compound & space group & system & method & remark & calculated band gap [eV] & lab value \\
\hline
Li$_8$Cu & I4/mmm, tetragonal & (100) biaxial strain, ε = +2% & r2SCAN+D3(BJ) & - & 0.00 & - \\
PbSiAs$_2$ & I$\bar{4}$2d, tetragonal & - & DFT-PBEsol & - & 0.00 & - \\
SrMg$_2$As$_2$O$_8$ & P$\bar{3}$, trigonal & - & DSH & - & 8.11 & - \\
FeGaSn & Pmmm, orthorhombic & - & rMS-RPBEl & not the ground state; doubtful & 0.00 & - \\
ordered Cs$_{0.5}$Rb$_{0.5}$Br$_{0.5}$I$_{0.5}$ & P4/mmm, tetragonal & -3% strain along [100], no Poisson relaxation & B3PW91 & - & 5.44 & - \\
MoSeTe & Cm, monoclinic & (100) biaxial strain, ε = -1% & HSE06@PBE & doubtful: the step to a band edge, which was taken from another method's bands, may not hold here & 1.27 & - \\
Mn$_2$NbS$_4$ & C2/m, monoclinic & - & DFT-r2SCAN & doubtful: it relaxed to a cell whose proportions differ from the given one's by over 8% & 0.00 & - \\
LiAgB$_2$S$_4$ & I$\bar{4}$, tetragonal & under +3.38% shear between [110] and [001] & DFT-r2SCAN & - & 2.36 & - \\
LiZnIn & C2/m, monoclinic & - & DFT (LDA) & - & 0.00 & - \\
C$_4$H$_{10}$N$_4$Se$_2$ & P$\bar{1}$, triclinic & under an applied pressure of 4 GPa & HSE06+D3 & - & 3.82 & - \\
HfNb$_2$Cu & P4/mmm, tetragonal & lattice parameters set to HfZr$_2$Cu values & DFT-HSE06 & - & 0.00 & - \\
tetragonal MgGeBi2 & P4/mmm, no. 123 & lattice fixed to that of MgSnBi2 & DFT-r2SCAN & - & 0.00 & - \\
CaCo2Sn2 & I4/mmm & - & r2SCAN+rVV10 & - & 0.00 & - \\
ordered Sn$_{0.375}$Ge$_{0.3125}$Si$_{0.3125}$ & P3m1, trigonal & - & DFT-r2SCAN & - & 0.00 & - \\
GaGeTe$_3$ & P$\bar{3}$1m, trigonal & - & DFT-HSE06 & - & 0.60 & - \\
U$_2$NiZnSn$_2$ & P$\bar{6}$m2, hexagonal & (0001) biaxial strain, ε = +2% & PBEsol+SOC & - & 0.00 & - \\
AgRuNi2C & P4/mmm & - & DFT-HSE06 & - & 0.00 & - \\
ZrAs2O6F2 & P-3m1 & +2.4% uniaxial strain along [0001], other dimensions held & GW (G0W0@HSE06) & - & 7.46 & - \\
RbHg$_2$ScTe$_4$ & I222, orthorhombic & under +0.75% shear between [010] and [100] & sX-LDA & - & 1.66 & - \\
WOI$_3$ & C2/m, monoclinic & - & rev-vdW-DF2 & - & 0.00 & - \\
Ba$_3$Y$_4$O$_9$ & R3, rhombohedral & (0001) biaxial strain, ε = -1.2% & DFT-HSE06 & - & 5.00 & unstrained Ba3Y4O9 (R3): band gap = 5.59 eV (powder, diffuse reflectance) \\
KBa$_2$O$_6$I & R$\bar{3}$, rhombohedral & - & r2SCAN50 & - & 8.38 & - \\
C4H7BrINS2 & Cc & -3% uniaxial strain along [100] & HSE06+D3 & - & 3.66 & - \\
Ag$_4$TeO$_4$S & P2$_1$3, cubic & under an applied pressure of 10 GPa & HLE16 & - & 2.01 & - \\
ordered Mo$_{0.5}$W$_{0.5}$Ge$_2$ & Cmmm, orthorhombic & under an applied pressure of 12 GPa & DFT-PBEsol & - & 0.00 & - \\
PtPdV$_6$Si$_4$ & Pm, monoclinic & [010] axis strained uniaxially by -2% & DFT-HSE06 & - & 0.00 & - \\
Nb$_3$AlN$_2$ & P6$_3$/mmc, hexagonal & - & DFT (LDA) & - & 0.00 & - \\
GaAl$_5$SbAs$_5$ & Pmm2, orthorhombic & under +3% shear between [100] and [010] & DFT-r2SCAN & - & 1.29 & - \\
InB$_3$Al$_4$N$_8$ & R3m, rhombohedral & - & DFT-r2SCAN & - & 1.17 & - \\
HgZn$_5$S$_5$Se & P3m1, trigonal & - & DFT-HSE06 & - & 2.06 & - \\
La$_4$Ir$_3$Zn & Pmm2, orthorhombic & [100] axis strained uniaxially by +3% & DFT-r2SCAN & - & 0.00 & - \\
WGaCl$_6$ & F$\bar{4}$3m, cubic & - & vdW-DF3-opt1 & - & 0.00 & - \\